According to r2SCAN+D3(BJ)-ATM, a (110)-oriented monoclinic Ba5Bi2O2 surface (C2/m, #12) (thickness t = 10.3 Å) has a theoretical band gap of 0.8 eV.

According to N12, tetragonal Ba4InMg (P4/mmm, #123) has a theoretical band gap of 0.0 eV.

According to BEEF-vdW, the (11-20) surface of LiBaInCl6 (P312) (6.6 Å film) has a theoretical band gap of 3.3 eV.

According to HISS, a (11-20)-oriented hexagonal IrRhSi2Zn4 surface (P-6m2, #187) (thickness t = 8.1 Å) has a theoretical band gap of 0.0 eV.

At the hybrid DFT (HSE06) level, the (11-20) surface of KNaGe2As2 (P3m1) (5.7 Å film) shows a theoretical band gap of 1.3 eV.

At the DFT (r2SCAN) level, the (010) surface of monoclinic ScOF (P21/c) (5.1 Å film) shows a theoretical band gap of 3.1 eV.

At the DFT (LDA) level, a (100)-oriented tetragonal GaRhZr4 surface (I422, #97) (thickness t = 9.9 Å) shows a theoretical band gap of 0.0 eV.

At the sX-LDA level, a (001) film of titanium diselenide (around 8 Å in thickness) shows a theoretical band gap of 0.2 eV.

At the DFT (PBEsol) level, α-TeO2 (P41212) shows a theoretical band gap of 2.9 eV. In the lab, it shows an optical gap of 3.75 eV (α).

At the AM05 level, the (10-10) surface of CsRb3Au4 (R-3m) (8.3 Å film) shows a theoretical band gap of 1.2 eV.

According to HISS, a (0001)-oriented rhombohedral Al4CoNi2 surface (R-3m, #166) (thickness t = 19.4 Å) has a theoretical band gap of 0.0 eV.

At the HISS level, orthorhombic MgPd2 (Pnma, #62) shows a theoretical band gap of 0.0 eV.

At the GW (G₀W₀@r2SCAN) level, a sheet of SnZrO3 (R-3) (2 layers) shows a theoretical band gap of 4.2 eV.

At the hybrid DFT (HSE06) level, tetragonal Ir2SnU2 (P4/mbm, #127) shows a theoretical band gap of 0.0 eV.

According to hybrid DFT (HSE06), a (110)-oriented tetragonal Pt2ScZn surface (P4/mmm, #123) (thickness t = 9.3 Å) has a theoretical band gap of 0.0 eV.

According to hybrid DFT (HSE06), rhombohedral PdSr2Zn (R3m, #160) has a theoretical band gap of 0.0 eV.

According to HISS, monoclinic BiSb3Te6 (P2_1/m, #11) has a theoretical band gap of 0.6 eV. Experimentally, BiSb3Te6 (alloy, R-3m) has a band gap of 0.17 eV (FTIR absorption edge).

According to hybrid DFT (HSE06), a (010)-oriented double perovskite La2NiO6Pt surface (thickness t = 11.3 Å) has a theoretical band gap of 1.3 eV.

According to AM05, Ta2Nb2HfC5 (C2/m) has a theoretical band gap of 0.0 eV.

According to hybrid DFT (HSE06), a (100)-oriented tetragonal Ru2Si2Zr surface (I4/mmm, #139) (thickness t = 4.1 Å) has a theoretical band gap of 0.0 eV.

According to DFT (r2SCAN), a sheet of PdTeO3 (P21/m) (1 layer) has a theoretical band gap of 1.3 eV.

At the DFT (r2SCAN) level, monoclinic Ca5MgS6 (C2/m, #12) shows a theoretical band gap of 2.9 eV.

According to HSE06+D3, a sheet of monoclinic Ga2STe (C2/m, #12) (layer count 1) has a theoretical band gap of 2.2 eV.

At the HSE06+D3(BJ) level, Hf2TiTe6 (C2/m) shows a theoretical band gap of 0.0 eV.